Calculated properties

According to PBEsol, Ta$_3$Mo$_4$ in R3m, #160 has a cell volume per atom of 16.2 Å³ per atom.

At the PBEsol+DMFT level, B2 rhodium aluminide in Pm$\bar{3}$m, #221 shows a highest long-lived on-site d-electron moment in the paramagnetic (PM) phase of 0.058 μ_B, a largest unscreened (instantaneous) d-shell local moment of 1.120 μ_B and a mass enhancement factor of 1.074.

According to HISS, dinickel boride in I4/mcm, #140 (-2.4% uniaxial strain parallel to [001]) (remark: without LO-TO splitting) has a highest phonon wavenumber at q = 0 (without LO–TO splitting) of 468 cm^-1.

At the PBEsol level, Ag$_2$CdGeS$_2$Se$_2$ in Fmm2, #42 shows a lowest zone-centre optic mode frequency (negative when imaginary) of 27.46 cm^-1.

According to r2SCAN+D3(BJ), Rb$_2$K$_2$SrCa$_3$Sb$_4$ in Fmm2, #42 has an average ε$_∞$ of 5.438 and a mean long-wavelength refractive index of 2.332.

At the LDA level, lanthanum orthoniobate in I4$_1$/a, #88 shows a cell volume per atom of 13.4 Å³ per atom. Experiment gives LaNbO4 (C2/c) a volume of 13.95 Å³/atom (diffraction).

According to LDA, silicon(IV) sulfide in P3$_2$21, #154 has a lowest zone-centre optic mode frequency (negative when imaginary) of 60.88 cm^-1, an average ε$_∞$ of 6.584, a mean long-wavelength refractive index of 2.566 and a refractive index difference n$_e$ − n$_o$ of 0.181.

At the PBEsol level, La$_6$FeRuBi$_2$ in R3m, #160 shows a ΔE$_f$ of -0.48 eV per atom.

At the PBEsol level, Sr$_3$FeCu$_2$O$_6$ in C2/m, #12 (at the lattice parameters of Ca$_3$FeCu$_2$O$_6$) shows a net magnetic moment μ of 0.28 μB per atom.

According to HSE06, In$_3$GaP$_3$As in Cm, #8 ((001) biaxial strain, ε = +2.4%) has an a of 14.02 Å, a cell parameter along the b axis of 4.227 Å, a c of 7.056 Å, a ρ$_{calc}$ of 4.712 g/cc, an average distance from each atom to its closest neighbor of 2.506 Å and a minimum distance from In to its nearest neighbors of 2.552 Å.

At the LDA level, Ge$_2$Si in I4$_1$/amd, #141 ((110) biaxial strain, ε = +2%) shows a cell volume per atom of 21.9 Å³ per atom.

According to OFR2, MoCo$_2$Au$_2$ in P$\bar{3}$m1, #164 has a ΔE$_f$ of 0.25 eV per atom.